First-principles data

HSE12s run on Mg4Pd3Cu (space group Fmmm, orthorhombic) finished: calculated energy band gap = 0.00 eV
DFT (LDA) run on Zn3Ga3Si2TaO14 (space group P321, trigonal) finished: calculated energy band gap = 2.67 eV
hybrid DFT (HSE06) run on YPdAu4 (space group R3m, rhombohedral) finished: calculated energy band gap = 0.00 eV
hybrid DFT (HSE06) run on ordered CdS0.4Se0.6 (space group I4/mmm, tetragonal), -3.6% [001] uniaxial strain, lateral dimensions fixed finished: calculated energy band gap = 0.49 eV
hybrid DFT (HSE06) run on IrCoRhAl4 (space group Amm2, orthorhombic), (001)-plane biaxial strain: +2% finished: calculated energy band gap = 0.00 eV
DFT (r2SCAN) run on Nb2CoMo6 (space group C2/m, monoclinic) finished: calculated energy band gap = 0.00 eV
evGW0@r²SCAN run on TaCl3Br (space group C2/m, monoclinic) finished: calculated energy band gap = 2.91 eV
hybrid DFT (HSE06) run on HfWSe4 (space group P2/m, monoclinic), +2.25% biaxial strain in (001), no Poisson relaxation finished: calculated energy band gap = 0.00 eV
GW (G0W0 from HSE06) run on AuBSe2 (space group I-42d, tetragonal) finished: calculated energy band gap = 1.73 eV
hybrid DFT (HSE06) run on Pt3Ge (space group Imma) finished: calculated energy band gap = 0.00 eV
DFT-PBEsol run on ScRhGa (space group Pnma) finished: calculated energy band gap = 0.00 eV
hybrid DFT (HSE06) run on Mg3Hg2Zn3S8 (space group P3m1, trigonal) finished: calculated energy band gap = 2.05 eV
evGW@r²SCAN run on lithium aluminum selenide (space group I-42d, tetragonal) finished: calculated energy band gap = 4.81 eV; vs expt.: LiAlSe2 (Pna21): band gap = 3.6 eV (powder, optical band gap)
EV93 run on C16H6S6 (space group C2/c, monoclinic), 6 GPa finished: calculated energy band gap = 1.10 eV
r²SCAN0 run on C14H10N4O4 (space group P-1), -2.4% uniaxial strain along [100], other dimensions held finished: calculated energy band gap = 5.17 eV
r²SCAN+rVV10 run on Hf4Co3Au (space group Pm) finished: calculated energy band gap = 0.00 eV